DFT results

Formula, Symmetry, Case, Theory, Remark, Result, experimental value
Sc2InGaO6 (scandium indium gallium oxide), "P-3m1, #164", -1.5% [11-20] uniaxial strain, DFT (PBE), -, electron band mass 0.29 m₀, -
InSbTe3, -, "two-dimensional crystal, biaxial strain ε∥ = +1.5%", r2SCAN meta-GGA, doubtful, conduction band minimum below the vacuum level 4.54 eV, -
Cd3SeTe2, "P3m1, #156", pressurized to 4.5 GPa, bond-order (force field), -, frequency of the lowest Γ-point optical mode (negative values denote imaginary frequencies) 35.48 cm⁻¹, -
fluorite ZrO2, -, pressurized to 5 GPa, WC, -, electron band mass 0.77 m₀, -
ordered Hf0.5Ti0.5O2, "P-421m, #113", -, DFT (PBEsol), -, calculated Eg 2.27 eV, "Hf0.5Ti0.5O2 (orthorhombic, Pbcn): optical gap = 3.42 eV (film, annealed, indirect allowed transition, XPS Hf:Ti 0.38:0.62, optical absorption)"
zeta-Nb2O5, -, -, PBEsol+U, -, V/N 12.0 Å3/atom, volume = 11.91 Å³/atom (diffraction)
ZrS2 (zirconium sulfide), "P21/c, #14", -, HSE06@PBE, -, calculated Eg 1.54 eV, ZrS2 (phase not stated): band gap = 1.7 eV (bulk)
2H-CuGaO2, -, "(0001) biaxial strain, ε = -0.5%", DFT (PBE), -, unit-cell parameter a 3.007 Å; lattice parameter c 11.59 Å; density ρ 6.049 g/cc; nearest-neighbor distance averaged over all atoms 1.909 Å; minimum first-shell coordination distance d_min of Cu 1.873 Å; longest Cu–neighbour distance in the first coordination sphere 1.873 Å, unstrained CuGaO2 (R-3m): density = 6.034 g/cm³ (X-ray)